{"formula": "tetragonal Al2GaP3", "sg": "I-4m2, no. 119", "xc": "GFN1-xTB (tight binding)", "atomic volume [Å³/atom]": 21.8}
{"formula": "CrMo3", "sg": "Fm-3m", "xc": "PBEsol", "incompressibility [GPa]": 276}
{"formula": "tetragonal AlB2N2P", "sg": "I-4m2, no. 119", "case": "(001) plane strained biaxially by +1.2%", "xc": "PBEsol", "atomic volume [Å³/atom]": 9.5}
{"formula": "antifluorite Be2C", "case": "(001) plane strained biaxially by +1.5%", "xc": "HSE06@PBE", "calculated lowest direct band-gap energy E_dir [eV]": 4.785}
{"formula": "Ir2RhPt", "sg": "P4mm", "xc": "PBEsol", "calculated density [g/cm^3]": 20.00, "⟨d_NN⟩ [Å]": 2.681, "lattice constant a [Å]": 2.712, "c [Å]": 7.700, "average nearest-neighbor distance at the 12-coordinate Ir site [Å]": 2.700}
{"formula": "hexagonal La2O3", "xc": "PBEsol", "lowest Γ-point phonon frequency excluding acoustic modes (imaginary reported as negative) [cm-1]": 103.9, "orientation-averaged phonon thermal conductivity at room temperature [W/mK]": 3.936, "phonon thermal conductivity perpendicular to the c-axis at room temperature [W/mK]": 3.927, "c-axis lattice thermal conductivity at room temperature [W/mK]": 3.954, "isotopically pure lattice thermal conductivity κ_pure at room temperature, averaged over x, y and z [W/mK]": 3.937}
{"formula": "InN", "case": "uniaxial strain ε = +0.5% along [0001]", "xc": "r2SCAN+rVV10", "remark": "doubtful: so small a gap may close between the k-points", "calculated electronic band gap [eV]": 0.03, "expt.": "unstrained InN (P63mc): band gap 0.7 eV (300 K, direct)"}
{"formula": "tetragonal HgNa2O2", "sg": "I4/mmm, no. 139", "case": "external pressure of 2.5 GPa", "xc": "PBEsol", "calculated lowest direct band-gap energy E_dir [eV]": 1.696}
{"formula": "diamond (C)", "case": "external pressure of 6 GPa", "xc": "HSE06@PBE", "calculated lowest direct band-gap energy E_dir [eV]": 6.985, "expt.": "C (Fd-3m) at ambient pressure: smallest direct gap 7.3 eV (ultraviolet reflectance with Kramers-Kronig analysis)"}
{"formula": "trigonal ZnBeS2", "sg": "P3m1, no. 156", "case": "uniaxial strain ε = +3% along [0001]", "xc": "PBEsol", "lattice constant a [Å]": 3.574, "c [Å]": 6.137, "calculated density [g/cm^3]": 3.388, "⟨d_NN⟩ [Å]": 2.178, "shortest Be–neighbor distance in the first coordination shell [Å]": 2.126, "distance from beryllium to the furthest atom in its first coordination sphere [Å]": 2.176}
{"formula": "tetragonal InScN2", "sg": "I-42d, no. 122", "xc": "PET-OMat-S (machine-learned potential)", "atomic volume [Å³/atom]": 15.4}
{"formula": "cubic perovskite CdCsCl3", "case": "external pressure of 0.5 GPa", "xc": "PBEsol", "atomic volume [Å³/atom]": 27.9, "expt.": "CdCsCl3 (Pm-3m) at ambient pressure: volume 28.12 Å³/atom (diffraction)"}
{"formula": "rhombohedral MoVTaC2", "sg": "R3m, no. 160", "xc": "PBEsol", "atomic volume [Å³/atom]": 11.2}
{"formula": "rhombohedral NaNCO", "sg": "R3m, no. 160", "xc": "PBE", "atomic volume [Å³/atom]": 14.9, "expt.": "volume 13.93 Å³/atom (diffraction)"}
{"formula": "cubic perovskite MgKF3", "case": "using the RbMgF3 cell parameters", "xc": "HSE06@PBE", "calculated lowest direct band-gap energy E_dir [eV]": 9.376}
{"formula": "nickeline (NiAs)", "sg": "P63/mmc, no. 194", "xc": "PBEsol", "ρλ along the c-axis [10⁻¹⁶ Ω m²]": 7.713}
{"formula": "tetragonal MoTiC", "sg": "I-4m2, no. 119", "xc": "PBEsol", "atomic volume [Å³/atom]": 12.6}
{"formula": "cubic InBiAu", "sg": "F-43m, no. 216", "xc": "LDA", "density of states within about 0.2 eV of the Fermi energy [states/eV per atom]": 0.585, "⟨v_F⟩ [10⁵ m/s]": 8.160}
{"formula": "Rh", "case": "external pressure of 15 GPa", "xc": "MEAM (force field)", "atomic volume [Å³/atom]": 13.1, "expt.": "Rh (Fm-3m) at ambient pressure: volume 13.75 Å³/atom (diffraction)"}
{"formula": "cubic ReO3", "case": "external pressure of 5 GPa", "xc": "PBEsol", "atomic volume [Å³/atom]": 13.1, "expt.": "ReO3 (Pm-3m) at ambient pressure: volume 13.02 Å³/atom (diffraction)"}
{"formula": "LaRh2B2C", "sg": "I4/mmm", "xc": "PET-OMat-S (machine-learned potential)", "atomic volume [Å³/atom]": 13.1}
{"formula": "matlockite-type BaFCl", "sg": "P4/nmm", "case": "at 1.5 GPa", "xc": "PET-OMAD-S (machine-learned potential)", "remark": "without LO-TO splitting", "maximum zone-center phonon frequency (no LO-TO splitting) [cm-1]": 286}
{"formula": "tetragonal NbVC", "sg": "I-4m2, no. 119", "xc": "PET-MAD-S 1.6 (machine-learned potential)", "ΔH_f [eV atom⁻¹]": -0.43}
{"formula": "zinc-blende AlP", "sg": "F-43m, no. 216", "xc": "PBEsol on HSE06 bands + spin-orbit coupling", "300 K electron mobility averaged over x, y and z [cm2/V·s]": 523.8, "directionally averaged electron mobility in the plane of the applied strain at room temperature [cm2/V·s]": 523.8, "electron mobility μ_⊥ (perpendicular to the strained plane, T = 300 K) [cm2/V·s]": 523.8, "direction-averaged hole drift mobility at room temperature [cm2/V·s]": 97.01, "average hole mobility in the strained plane at room temperature [cm2/V·s]": 97.01, "hole drift mobility perpendicular to the plane of strain (T = 300 K) [cm2/V·s]": 97.01, "expt.": "electron mobility 80 cm²/(V s) (zincblende, 300 K, high-purity)"}
{"formula": "trigonal AlHfCN", "sg": "P3m1, no. 156", "xc": "r2SCAN+D3(BJ)-ATM", "m_h* (harmonic average over directions) [m0]": 0.292}
{"formula": "hcp Zn", "sg": "P63/mmc, no. 194", "xc": "PET-OMAD-S (machine-learned potential)", "atomic volume [Å³/atom]": 14.2, "expt.": "volume 15.21 Å³/atom (diffraction)"}
{"formula": "cubic AuCu3Sc4", "sg": "Im-3m, no. 229", "xc": "LDA+SOC", "density of states within about 0.4 eV of the Fermi energy [states/eV per atom]": 0.833}
{"formula": "TaRe2", "sg": "P-3m1", "xc": "PBEsol", "Debye temperature from elastic constants [K]": 357.9}
{"formula": "B1 TiC", "case": "external pressure of 3 GPa", "xc": "PBEsol", "remark": "doubtful", "electron-phonon coupling constant λ": 0.191}
{"formula": "CuAu-ordered GaInP2", "sg": "P-4m2, no. 115", "xc": "LDA", "m_h* (harmonic average over directions) [m0]": 0.162, "energy of mixing ΔE_mix (reference states: InP and GaP, both in space group F-43m) [meV per atom]": 24.43}
{"formula": "cubic Pb3CdF8", "sg": "Pm-3m, no. 221", "xc": "GLLB-SC", "electron effective mass m* [m0]": 2.32}
{"formula": "AlAs", "xc": "PBEsol", "Poisson's ratio ν_H in the Hill approximation": 0.267, "empirically estimated Vickers hardness [GPa]": 5.996, "longitudinal wave velocity of the polycrystalline aggregate [km s⁻¹]": 5.807, "S-wave velocity of the polycrystalline material [km s⁻¹]": 3.273, "Debye temperature from elastic constants [K]": 382.2, "expt.": "Poisson's ratio 0.3 (zincblende), Knoop hardness 505 kgf/mm² (zincblende, 300 K), longitudinal speed of sound 5.7 km/s (approximate, derived from GaAs/AlAs superlattice line frequencies with elastic model, along growth axis, Raman folded acoustic phonons), Debye temperature 417 K (sphalerite)"}